DFT results

- Ge₃As₄ in P-43m: PET-OMat-S (machine-learned potential) polycrystalline longitudinal elastic wave velocity vl 3.945 km s⁻¹, transverse acoustic velocity vT in polycrystalline form 2.354 km s⁻¹, Debye temperature (elastic) 268.2 K
- cubic SrTiO3 in Pm-3m, started as Pm-3m: MACE-MPA-0 (machine-learned potential) polycrystalline longitudinal elastic wave velocity vl 8.003 km s⁻¹, transverse acoustic velocity vT in polycrystalline form 4.668 km s⁻¹, Debye temperature (elastic) 668.4 K; vs observed: longitudinal speed of sound = 8.029 km/s (perovskite, 298 K, Hill average of single-crystal elastic constants, ultrasonic pulse), transverse speed of sound = 4.77 km/s (perovskite, isotropic aggregate value), Debye temperature = 515 K (from heat capacity below 9 K, on a single crystal)